Computed values

Compound; Space group; experimental value; Theory; Result
tetragonal MgCdS₂; I-42d; -; r2SCAN; "gap slope with pressure 60.4 meV/GPa; computed gap slope with log volume -3.63 eV; computed least direct gap slope with log volume -3.63 eV; hydrostatic bulk modulus 60.1 GPa"
CaIrF6; R-3; -; r2SCAN; "gap slope with pressure -4.5 meV/GPa; computed gap slope with log volume 0.05 eV; computed least direct gap slope with log volume 0.25 eV; log moment slope with log volume 0.01; hydrostatic bulk modulus 12.1 GPa"
orthorhombic SrYAgTe₃; Cmcm; -; r²SCAN+rVV10; "gap slope with pressure -48.4 meV/GPa; computed gap slope with log volume 2.01 eV; computed least direct gap slope with log volume 1.13 eV; hydrostatic bulk modulus 41.6 GPa"
rhombohedral La₂O₃; R-3; La2O3 (P-3m1): bulk modulus 102 GPa (powder, high-pressure X-ray diffraction); r2SCAN; "gap slope with pressure 27.3 meV/GPa; computed gap slope with log volume -2.32 eV; computed least direct gap slope with log volume -1.44 eV; hydrostatic bulk modulus 84.9 GPa"
orthorhombic Na₃B₅O₉·H₂O; Pca2₁; -; r2SCAN; "gap slope with pressure 92.7 meV/GPa; computed gap slope with log volume -6.70 eV; computed least direct gap slope with log volume -6.70 eV; hydrostatic bulk modulus 72.3 GPa"
orthorhombic ZrNbO₄F; P222₁; -; r2SCAN; "gap slope with pressure -0.5 meV/GPa; computed gap slope with log volume 0.07 eV; computed least direct gap slope with log volume 0.12 eV; hydrostatic bulk modulus 149 GPa"
triclinic Ge₄SeS₃; P-1; -; r²SCAN+rVV10; "gap slope with pressure -49.6 meV/GPa; computed gap slope with log volume 1.29 eV; computed least direct gap slope with log volume 1.29 eV; hydrostatic bulk modulus 26.0 GPa"
ullmannite-type BiIrSe; -; -; r2SCAN; "gap slope with pressure 17.6 meV/GPa; computed gap slope with log volume -2.26 eV; computed least direct gap slope with log volume -1.27 eV; hydrostatic bulk modulus 128 GPa"
β-Ge₃N₄; -; bulk modulus 218 GPa (β); r2SCAN; "gap slope with pressure 57.3 meV/GPa; computed gap slope with log volume -11.4 eV; computed least direct gap slope with log volume -11.4 eV; hydrostatic bulk modulus 199 GPa"
Sr3Lu2O6; I4/mmm; -; r2SCAN; "gap slope with pressure 28.2 meV/GPa; computed gap slope with log volume -2.88 eV; computed least direct gap slope with log volume -2.90 eV; hydrostatic bulk modulus 102 GPa"
triclinic C₅H₁₀Cl₂CuN₄; P-1; -; r²SCAN+rVV10; "gap slope with pressure 14.1 meV/GPa; computed gap slope with log volume -0.18 eV; computed least direct gap slope with log volume -0.10 eV; log moment slope with log volume 0.01; hydrostatic bulk modulus 13.0 GPa"
orthorhombic MgSO₄; Pnma; MgSO4 (Cmcm): bulk modulus 64.11 GPa (neutron powder diffraction to 6.4 GPa at room temperature); r2SCAN; "gap slope with pressure 85.9 meV/GPa; computed gap slope with log volume -6.29 eV; computed least direct gap slope with log volume -6.42 eV; hydrostatic bulk modulus 73.2 GPa"
rhombohedral AgScSeS; R3m; -; r2SCAN; "gap slope with pressure -40.7 meV/GPa; computed gap slope with log volume 2.77 eV; computed least direct gap slope with log volume 0.52 eV; hydrostatic bulk modulus 68.1 GPa"
cubic MgCoCr₄O₈; F-43m; -; r²SCAN+U; "gap slope with pressure 1.7 meV/GPa; computed gap slope with log volume -0.33 eV; computed least direct gap slope with log volume -0.31 eV; log moment slope with log volume 0.21; hydrostatic bulk modulus 192 GPa"
YP3O9; C2221; -; r2SCAN; "gap slope with pressure 40.1 meV/GPa; computed gap slope with log volume -3.26 eV; computed least direct gap slope with log volume -3.25 eV; hydrostatic bulk modulus 81.3 GPa"
MgNiF4; I41md; -; r²SCAN+U; "gap slope with pressure 8.2 meV/GPa; computed gap slope with log volume -0.94 eV; computed least direct gap slope with log volume -0.94 eV; log moment slope with log volume 0.02; hydrostatic bulk modulus 114 GPa"
rhombohedral Cu₂Ti₃Nb(PO₄)₆; R3; -; r²SCAN+U; "gap slope with pressure -6.2 meV/GPa; computed gap slope with log volume 0.72 eV; computed least direct gap slope with log volume 0.53 eV; hydrostatic bulk modulus 116 GPa"
trigonal Mg₂Al₂S₅; P-3m1; -; r²SCAN+rVV10; "gap slope with pressure -14.6 meV/GPa; computed gap slope with log volume 0.62 eV; hydrostatic bulk modulus 42.4 GPa"
orthorhombic Mg₃TiO₂(BO₃)₂; Pmc2₁; -; r2SCAN; "gap slope with pressure -3.3 meV/GPa; computed gap slope with log volume 0.48 eV; computed least direct gap slope with log volume 0.61 eV; hydrostatic bulk modulus 147 GPa"
tetragonal ZnRu₂O₆; P4₂/mnm; -; r2SCAN; "gap slope with pressure -11.3 meV/GPa; computed gap slope with log volume 2.35 eV; computed least direct gap slope with log volume 2.48 eV; log moment slope with log volume 0.81; hydrostatic bulk modulus 208 GPa"
monoclinic BaCr(PO₄)₂; C2/m; -; r²SCAN+U; "gap slope with pressure 25.0 meV/GPa; computed gap slope with log volume -1.60 eV; computed least direct gap slope with log volume -1.24 eV; log moment slope with log volume 0.40; hydrostatic bulk modulus 63.9 GPa"
tetragonal Rb₂KNiF₆; I4/mmm; -; r²SCAN+U; "gap slope with pressure 2.0 meV/GPa; computed gap slope with log volume -0.09 eV; computed least direct gap slope with log volume -0.23 eV; log moment slope with log volume 0.14; hydrostatic bulk modulus 43.7 GPa"
KP; P212121; -; r²SCAN+rVV10; "gap slope with pressure 62.5 meV/GPa; computed gap slope with log volume -1.42 eV; computed least direct gap slope with log volume -1.42 eV; hydrostatic bulk modulus 22.8 GPa"
Sr2CaBN3; P4/mmm; -; r2SCAN; "gap slope with pressure 34.4 meV/GPa; computed gap slope with log volume -2.59 eV; computed least direct gap slope with log volume -2.66 eV; hydrostatic bulk modulus 75.1 GPa"
hexagonal La₃AlVSe₇; P6₃; -; r²SCAN+rVV10; "gap slope with pressure 12.6 meV/GPa; computed gap slope with log volume -0.67 eV; computed least direct gap slope with log volume -0.64 eV; log moment slope with log volume 0.14; hydrostatic bulk modulus 53.2 GPa"
triclinic C₁₄H₁₈F₂N₆O₆; P-1; -; r²SCAN+rVV10; "gap slope with pressure -33.3 meV/GPa; computed gap slope with log volume 0.48 eV; computed least direct gap slope with log volume 0.51 eV; hydrostatic bulk modulus 14.5 GPa"
Sr4MgFe2O6S2; P-4m2; -; r2SCAN; "gap slope with pressure -16.4 meV/GPa; computed gap slope with log volume 1.46 eV; computed least direct gap slope with log volume 1.15 eV; log moment slope with log volume 0.17; hydrostatic bulk modulus 89.1 GPa"
tetragonal Cs₄MnSbCl₁₂; P4/mmm; -; r²SCAN+U+rVV10; "gap slope with pressure -84.7 meV/GPa; computed gap slope with log volume 1.20 eV; log moment slope with log volume 0.05; hydrostatic bulk modulus 14.1 GPa"
orthorhombic Rb₃(O₂)₂F; Immm; -; r2SCAN; "gap slope with pressure -32.8 meV/GPa; computed gap slope with log volume 0.78 eV; computed least direct gap slope with log volume 0.96 eV; log moment slope with log volume 0.05; hydrostatic bulk modulus 23.6 GPa"
monoclinic Sr₆AsP₂N; P2₁/c; -; r²SCAN+rVV10; "gap slope with pressure 32.4 meV/GPa; computed gap slope with log volume -1.39 eV; computed least direct gap slope with log volume -1.78 eV; hydrostatic bulk modulus 42.9 GPa"
trigonal Mg₂ZnAs₂; P3m1; -; r2SCAN; "gap slope with pressure 9.3 meV/GPa; computed gap slope with log volume -0.58 eV; computed least direct gap slope with log volume -3.44 eV; hydrostatic bulk modulus 62.8 GPa"
MgCd2Te3; Cc; -; r²SCAN+rVV10; "gap slope with pressure 90.4 meV/GPa; computed gap slope with log volume -3.72 eV; computed least direct gap slope with log volume -3.72 eV; hydrostatic bulk modulus 41.2 GPa"